With r²SCAN, we obtain for hexagonal KBa3Ru2O9 (potassium barium ruthenium oxide) (space group P63/mmc, No. 194) a theoretical band gap of 0.00 eV.
Calculations on tetragonal PbSiGe2 (space group P-4m2, No. 115) (cell parameters taken from SnSiGe2) with SevenNet-l3i5 (machine-learned potential) yield an elastic constant C44 of 22.13 GPa, a Poisson's ratio (Hill average) of 0.388, a longitudinal speed of sound in a polycrystal of 4.165 km/s, a transverse speed of sound in a polycrystal of 1.780 km/s and an elastic Debye temperature of 204.3 K.
Calculations on CuInO2 (space group P4mm) (at 9 GPa) with PBEsol yield a density of states within about 0.2 eV of the Fermi level of 0.242 states/eV per atom and a mean Fermi velocity of 6.535 10⁵ m/s.
Calculations on Cr3Fe3Ni2C2 (space group P-4m2) (+1.6% uniaxial strain along [110]) with PBEsol (remark: doubtful) yield a net moment of 0.56 μB/atom.
With r2SCAN+rVV10, we obtain for orthorhombic Pb3ZrTi2O9 (lead zirconium titanium oxide) (space group Cmmm, No. 65) (remark: without LO-TO splitting) a top optical phonon of 815 cm-1.
With MACE-MPA-0 (machine-learned potential), we obtain for orthorhombic LiAuS (lithium gold sulfide) (space group Fddd, No. 70) (remark: without LO-TO splitting) a top optical phonon of 352 cm-1.
With LDA, we obtain for trigonal GaAlP2 (gallium aluminum phosphide) (space group P3m1, No. 156) (+1.5% axial strain in the [0001] direction) a static permittivity of 11.6.
Calculations on trigonal Ge3SSeTe (space group P3m1, No. 156) with PET-OMat-S (machine-learned potential) yield a volume of 24.4 Å³/atom.
Calculations on triclinic aluminum tantalate (space group P1, No. 1) (Cm ordered phase, 62% dissimilar pairs) with SevenNet-l3i5 (machine-learned potential) yield an energy relative to the Cmc21 order of -66.38 meV/atom.
With HSE06@PBE, we obtain for tetragonal Ba3O2S (space group I4/mmm, No. 139) a theoretical band gap of 3.12 eV.
Calculations on Ca2SnPBr3 (space group P4/mmm) (+1.5% uniaxial strain along [100]) with PBEsol yield a volume of 28.9 Å³/atom.
As measured, unstrained BaHfN2 (P4/nmm) has a band gap of 2.17 eV (polycrystal, optical absorption edge). With HSE06@PBE, we obtain for BaHfN2 (space group R3m) (-2.4% biaxial strain in the (0001) plane) a theoretical band gap of 2.77 eV.